DFT results

Formula	Space group	Case	Theory	Remark	Result	experimental value
HfZrNi2Si4	Pm	-	DFT (PBE)	-	ΔH<sub>f</sub> -0.60 eV per atom	-
zinc-blende GaAs	F-43m	-	DFT (PBE)	-	G<sub>VRH</sub> 40.44 GPa; VRH-averaged elastic modulus E 99.19 GPa; elastic stiffness coefficient c<sub>11</sub> 98.74 GPa; elastic stiffness coefficient c<sub>12</sub> 41.28 GPa; elastic stiffness coefficient c<sub>44</sub> 50.85 GPa	shear modulus = 46.6 GPa, Young's modulus = 124 GPa, C11 = 119 GPa (cubic, 298 K), C12 = 53.5 GPa (zincblende), C44 = 59.44 GPa (zincblende, single crystal, 298 K, adiabatic)
AgCu<sub>2</sub>Al<sub>3</sub>	Fmm2	-0.8% equibiaxial strain in (001)	DFT (PBEsol)	-	average volume per atom 14.5 Å³/atom	-
PtCu<sub>4</sub>Al<sub>5</sub>	C2/m	-	PET-OMat-S (machine-learned potential)	-	average volume per atom 14.4 Å³/atom	-
Rb<sub>2</sub>GdAgI<sub>6</sub>	Fm-3m	-	PBE+U	-	cell parameter a 12.18 Å	-
VNbO<sub>4</sub>	P-42<sub>1</sub>m	-2.4% biaxial strain parallel to (110), zero out-of-plane strain	CHGNet 0.3.0 (machine-learned potential)	-	strain energy E<sub>s</sub> 20.43 meV per atom; mean in-plane stress σ<sub>∥</sub> (positive = tensile) -13.56 GPa	-
CoNiO<sub>4</sub>	-	isolated sheet	WC	-	work function 7.79 eV	-
WMoS<sub>4</sub>	P-3m1	+0.5% equibiaxial strain in (0001)	SevenNet-0+D3(BJ) (machine-learned potential)	-	strain energy E<sub>s</sub> 0.804 meV per atom; mean in-plane stress σ<sub>∥</sub> (positive = tensile) 1.467 GPa	-
Th<sub>2</sub>CoN<sub>3</sub>	Immm	-	DFT (LDA)	-	ΔH<sub>f</sub> -1.59 eV per atom	-
Ga6Al2TeSe7	P3m1	+1% biaxial strain in the (10-10) plane, other dimensions held	PBE+D3(BJ)	doubtful	CBM effective mass 0.13 mₑ	-
WTa<sub>5</sub>Cr<sub>2</sub>N<sub>8</sub>	C2/m	-	MACE-MPA-0 (machine-learned potential)	-	softest optical mode frequency at q = 0 (negative if unstable) 63.91 cm⁻¹	-
half-Heusler YNiBi	F-43m	-	SevenNet-0 (machine-learned potential)	-	softest optical mode frequency at q = 0 (negative if unstable) 125.4 cm⁻¹	-
SnO<sub>2</sub>	-	isolated sheet, uniaxially strained in-plane by +2%, normal to a shortest lattice vector	DFT (PBEsol)	doubtful	direction-averaged hole mass m<sub>h</sub> (harmonic mean) 3.574 mₑ	-
argutite (GeO<sub>2</sub>)	-	+4.5% [100]/[001] shear strain	PBE0@PBE	-	calculated energy gap 4.16 eV	unstrained GeO2 (rutile, P42/mnm): optical gap = 5.35 eV (direct-allowed transition)
W3ReS4Se4	P3m1	under an applied pressure of 4 GPa	PBE+D3(BJ)	-	cell parameter a 3.165 Å; cell parameter along the c axis 24.03 Å; D<sub>calc</sub> 9.418 g cm⁻³; avg. NN distance r<sub>NN</sub> 2.444 Å; mean bond length between the W site and its 6 nearest neighbours 2.457 Å	-
t-ZrO<sub>2</sub>	-	-	rigid-ion Morse (force field)	doubtful	average volume per atom 11.0 Å³/atom	volume = 11.13 Å³/atom (diffraction)